Computed values

r²SCAN+rVV10 gives AgZn₂AlTe₄ (I4̄, no. 82) a ρ of 5.51 g/cm^3, an energy above the convex hull of competing phases of 12 meV/atom and an E_coh of 2.97 eV/atom.
r²SCAN predicts that Sc₂PdAl(103) (P4/mmm, no. 123) has a vacuum work function of 3.60 eV.
r²SCAN predicts that CoHf₆N₄ (Cmcm, no. 63) has an elastic shear modulus of 141 GPa and an elastic modulus (E) of 349 GPa.
HSE06 predicts that Sr₃Cu₂Sc₂O₅S₂ (I4/mmm, no. 139) has a mean atomic volume of 15.4 A^3/atom. In the lab, it shows a volume of 15.42 Å³/atom (diffraction).